First-principles data

- Bi2GeTe4, nanosheet, uniaxial Δa/a_0 = +2%, with a the shortest lattice vector: LDA calculated lowest direct bandgap 0.460 eV
- tetragonal Hf3Se8Sn (No. 81): PET-MAD-S 1.6 (machine-learned potential) polycrystalline shear modulus in the Voigt-Reuss-Hill approximation 5.08 GPa, polycrystalline Young's modulus (Hill) 13.26 GPa, C11 20.34 GPa, C12 1.43 GPa, C13 11.91 GPa, C33 16.42 GPa
- Li2HfWO6 (R3), +3% shear strain between [0001] and [1-100]: PBE (remark: doubtful) CBM effective mass 1.19 m_0
- tetragonal Ba2O6SnTi (No. 123): r²SCAN average volume per atom 13.5 Å^3/atom
- rhombohedral As2Ga4InP3 (No. 160), uniaxial [0001] strain of +3%: GFN1-xTB (tight binding) strain energy per atom 7.014 meV/atom, uniaxial normal stress (compression negative) 3.203 GPa
- W4S3Se5 (P3m1), +2% biaxial strain in the (0001) plane: GFN1-xTB (tight binding) CBM effective mass 0.54 m_0
- tetradymite-type Sb2SeTe2, uniaxial [11-20] strain of +2.25%: B3LYP (remark: doubtful: the step to a band edge, which was taken from another method's bands, may not hold here) calculated electronic band gap 0.00 eV; vs expt.: unstrained Sb2SeTe2 (R-3m): band gap = 0.34 eV (296 K, optical transmission)
- rhombohedral Ba2LaO6Sb (No. 148), +2.25% [1-100]/[11-20] shear strain: r²SCAN ⟨d_NN⟩ 2.192 Å, shortest La–neighbor distance in the first coordination shell 2.351 Å, longest La bond length in the first coordination shell 2.371 Å
- rhombohedral Bi2O6PbSn (No. 155), pressure: 2.5 GPa: PET-OMAD-S (machine-learned potential) average volume per atom 16.0 Å^3/atom
- In2O3 (Pbcn): PBE theoretical density 7.187 g/cm³, ⟨d_NN⟩ 2.169 Å, lattice parameter a 8.081 Å, b lattice parameter 5.589 Å, length of lattice vector c 5.681 Å, minimum nearest-neighbour distance for In 2.163 Å; vs expt.: a = 7.929, b = 5.482, c = 5.59 Å (powder, on the paper's own axes); In2O3 (cubic, Ia-3): density = 7.12 g/cm³
- Mn2Ni4InGa (R-3m), -3.6% uniaxial strain along [1-100], other dimensions held: r²SCAN density of states N(E) averaged over approximately E_F ± 0.2 eV 0.621 states/eV per atom, spin polarization near the Fermi level -41.52 %, maximum atom-resolved spin moment 3.681 μB
- Al3NPSb (P3m1), +1.5% uniaxial strain along [11-20]: PBEsol density of states N(E) averaged over approximately E_F ± 0.2 eV 0.262 states/eV per atom, strain energy per atom 0.638 meV/atom, uniaxial normal stress (compression negative) 0.852 GPa
- tetragonal Fe5MnNi6 (No. 123): PBEsol ΔE_f -0.03 eV/atom
- SiSn (R3m), -1.5% biaxial strain in the (0001) plane: GFN1-xTB (tight binding) strain energy per atom 3.684 meV/atom, mean in-plane stress σ_∥ (positive = tensile) -1.405 GPa
- trigonal K3NaO8S2 (No. 164), pressure: 7.5 GPa: GLLB-SC calculated lowest direct bandgap 10.78 eV
- monoclinic MoNb2W2 (No. 8), under biaxial strain of +1.5% in the (001) plane: TPSS density of states N(E) averaged over approximately E_F ± 0.2 eV 0.520 states/eV per atom
- trigonal S5SeSn3 (No. 156): LDA lowest optical phonon frequency at Γ (imaginary shown as negative) 26.33 cm-1
- rhombohedral Pb2SeTe (No. 166): PBEsol lattice parameter a 4.436 Å, length of lattice vector c 21.71 Å, theoretical density 8.362 g/cm³, ⟨d_NN⟩ 3.102 Å
- orthorhombic Cd3S2Te (No. 36), uniaxial [100] strain of +1.2%: r²SCAN lattice parameter a 13.12 Å, b lattice parameter 7.413 Å, length of lattice vector c 7.022 Å, theoretical density 5.143 g/cm³, ⟨d_NN⟩ 2.605 Å, shortest Te–neighbor distance in the first coordination shell 2.831 Å
- orthorhombic HfO4Ti (No. 18): PBE hole effective mass (harmonic mean over directions) 2.101 m_0
- monoclinic Ga3O6Sc (No. 8): PBE calculated electronic band gap 2.50 eV
- rhombohedral AgLaSeTe (No. 160): PET-MAD-S 1.6+D3(BJ) (machine-learned potential) (remark: doubtful: it relaxed to a cell whose proportions differ from the given one's by over 8%) lowest optical phonon frequency at Γ (imaginary shown as negative) 48.20 cm-1
- Sn4Si4C5Ge3 (P3m1), at 1.5 GPa: rev-vdW-DF2 density of states N(E) averaged over approximately E_F ± 0.4 eV 0.156 states/eV per atom
- trigonal S2Se2TiZr (No. 156): LDA ΔE_f -1.48 eV/atom